DFT results

Formula, Space group, Case, Functional, Remark, Result, measured
RbHoSe2, R-3m, "(0001) surface, ending in half a plane of Rb over Se", r²SCAN+rVV10, "The ionisation energy lies outside the usual range, so it may be wrong", γ_surf 0.6 J/m^2, -
thenardite-type Ag2SO4, -, -, r2SCAN meta-GGA, -, atomic volume 14 Å³ per atom, volume 13.40 Å³/atom (diffraction)
orthorhombic perovskite YScO3, -, "Tm_Y defect, under the most favorable growth conditions for the defect", r²SCAN with HSE06 band edges, further charges may be stable, energy of defect formation with the Fermi level at the gap centre 0.20 eV, -
La2WO6, Pmn21, "W vacancy, site 2a at 0 0.25 0.52", r²SCAN with HSE06 band edges, -, charge-state transition level (0/+) referenced to the VBM 1.39 eV; charge-state transition level (0/+) under the CBM 2.95 eV; charge-state transition level (-/0) referenced to the VBM 1.47 eV; charge-state transition level (-/0) under the CBM 2.87 eV; charge-state transition level (2-/-) referenced to the VBM 1.87 eV; charge-state transition level (2-/-) under the CBM 2.47 eV, -
Ba4Fe3Se10, P21/c, "(001) surface, ending in Se over Ba", r²SCAN+rVV10, -, γ_surf 0.6 J/m^2, -
La1 O9 Ta3, "P2_1/m, #11", "V_O defect, 2e (0.08, 0.25, 0.99), under optimal growth conditions for forming this defect", r²SCAN with HSE06 band edges, "further charges may be stable; By its imaginary polar vibration the perfect crystal would distort at 0 K, and these numbers are for the undistorted form", formation energy at the VBM for charge state +2 -7.23 eV; formation energy at the VBM for charge state +1 -2.59 eV; formation energy at the VBM for charge state 0 2.06 eV, -
Ba4 In6 O13 (010) surface, "Iba2, #45", "terminated by InO over O, from the bulk band edges", HSE06 hybrid DFT, -, IP 5.9 eV, -
dyscrasite (Ag3Sb), "Pmm2, #25", "(010) surface plane, terminated by half a plane of AgSb over 2 Ag", r2SCAN meta-GGA, -, vacuum work function 4.8 eV, -
hexagonal Pd2Ge, P-62m, "(10-10) surface, ending in Pd over Ge, Pd and Pd2Ge", r2SCAN meta-GGA, -, outward relaxation of surface Pd atoms relative to the slab center -0.23 Å, -
wurtzite ZnO, -, F_O–Cu_Zn, HSE06 hybrid DFT, -, pair binding energy (positive = bound) for Cu_Zn[0] + F_O[+] ⇌ (Cu_Zn–F_O)[+] 0.34 eV; pair binding energy (positive = bound) for Cu_Zn[0] + F_O[+] + e⁻ ⇌ (Cu_Zn–F_O)[0] 0.76 eV, -
O8 Sn1 Ti3 (100) surface, "P2, #3", "terminated by 2 O over 2 Ti, from the bulk band edges", r2SCAN meta-GGA, -, electron affinity (EA) 5.3 eV, -
Te2SO7, Pmn21, "neutral S vacancy, S-rich", r²SCAN+rVV10, -, ΔEf without atomic relaxation 14.37 eV; total moment difference (final − initial) 2 Bohr magnetons, -
O5 Sb1 V1 (11-1) surface, "C2/c, #15", terminated by half a plane of Sb over O, r2SCAN meta-GGA, -, γ_surf 1.0 J/m^2, -
Ga2 Ge1 Se1, "I-42d, #122", "Fe_Ga defect, under the most favorable growth conditions for the defect", r²SCAN with HSE06 band edges, further charges may be stable, formation energy at the VBM for charge state 0 1.92 eV; formation energy at the VBM for charge state -1 2.64 eV; formation energy at the VBM for charge state -2 4.19 eV, -
La1 Nb1 O4, "I4_1/a, #88", "(La_Nb + Nb_La) defect complex, charge: 0", r2SCAN meta-GGA, -, site-exchange energy for two neighboring atoms 3.18 eV, -
Y4Fe3B6, C2/m, "(110) surface, ending in half a plane of B over Y, Y, 2 B and Fe", r2SCAN meta-GGA, -, direction-averaged surface stress (tensile positive) 2.3 N/m, -
B2 ZrCo (110) surface, -, terminated by ZrCo over ZrCo, r2SCAN meta-GGA, -, γ_surf 2.0 J/m^2, -
Hf1 O4 Si1, "I4_1/amd, #141", F_O defect, HSE06 hybrid DFT, the host may rearrange around F_O(-1); shallow levels aren't counted, minimum stable defect charge q -1 e, -
Be2 Cd1 Se3, "Fdd2, #43", Se_Cd defect, r²SCAN with HSE06 band edges, further charges may be stable, unpaired electron count at charge +2 0.00; unpaired electron count at charge +1 1; unpaired electron count at charge 0 0.00; unpaired electron count at charge -2 0.00, -
Ba1 F2 O7 Si2 Y2, "P-1, #2", "H_i defect, under the most favorable growth conditions for the defect", r²SCAN with HSE06 band edges, -, formation energy at the VBM for charge state +1 -1.95 eV; formation energy at the VBM for charge state -1 6.35 eV, -
zinc-blende GaP, F-43m, "neutral P vacancy, P-rich", r2SCAN meta-GGA, -, ΔEf without atomic relaxation 4.30 eV; total moment difference (final − initial) 1 Bohr magnetons, -
double perovskite Ca3TeO6, -, "neutral V_O defect, 4e site (0.17, 0.18, 0.45), under O-rich conditions", r2SCAN meta-GGA, -, formation enthalpy 3.9 eV, -
Ag3 Bi1 Te4 (100) surface, "C2/m, #12", "terminated by Te over 2 Ag and, on the other side, terminated by AgBiTe2 over Te", r²SCAN+rVV10, -, avg. surface energy γs 0.47 J/m^2; mean tensile surface stress averaged over in-plane directions 1.0 N/m, -
β-Si3N4, -, -, r2SCAN meta-GGA, -, theoretical lowest direct bandgap 5.21 eV, "Si3N4 (cubic spinel, Fd-3m): band gap 4.8 eV (powder, soft X-ray absorption and emission spectroscopy)"